Simulation summary

Ga3AlN3As in P3m1 by r2SCAN -> average volume per atom 13.7 A^3/atom
MgV2O6 in C2/m, ε_[100] = -2.4%, uniaxial by r2SCAN (remark: doubtful: a label or description may not fit the structure that was computed) -> average volume per atom 12.7 A^3/atom [experiment: unstrained MgV2O6 (C2/m): volume = 11.28 Å³/atom (diffraction)]
TaGaF6 in Fm-3m by r2SCANh -> average volume per atom 23.3 A^3/atom
SrCaS2 in R-3m by PET-OMat-S (machine-learned potential) -> average volume per atom 25.6 A^3/atom